At the PBE+D3(BJ) level, α-TiNBr (uniaxial [001] strain of -4.5%, laterally clamped) shows an energy relative to the unstrained cell of 5.089 meV/atom and a uniaxial stress, positive in tension of -2.094 GPa.

At the DFT (PBEsol) level, cubic CdSe (No. 225) (uniaxial [111] strain of +3.6%, laterally clamped) shows a mean Fermi velocity of 4.278 10⁵ m/s, an energy relative to the unstrained cell of 9.011 meV/atom and a uniaxial stress, positive in tension of 3.465 GPa.

According to PBE+U, monoclinic Al2Co2CdO7 (No. 15) has a magnetic moment of 0.00 μB/atom.

At the GW (G₀W₀@PBEsol) level, anatase TiO2 (No. 141) shows a theoretical smallest direct gap of 3.960 eV. When TiO2 (I41/amd) is measured, the smallest direct gap is 3.98 eV (anatase, experiment quoted from earlier work).

According to Tersoff (force field), monoclinic SiGe (No. 9) (-2% isotropic strain within the (010) plane) has a volume of 20.7 Å³/atom.

At the rev-vdW-DF2 level, a sheet of MoS2 shows a mean in-plane Young's modulus of the sheet of 128.7 N/m.

At the DFT (PBEsol) level, hexagonal AgZr2C (No. 194) (-0.5% isotropic strain within the (0001) plane) shows a strain normal to the (0001) plane of 0.365 %.

According to PET-MAD-S 1.6 (machine-learned potential), 9R Li (R-3m) (-1% uniaxial strain along [0001]) (remark: without LO-TO splitting) has a highest zone-center phonon of 272 cm-1.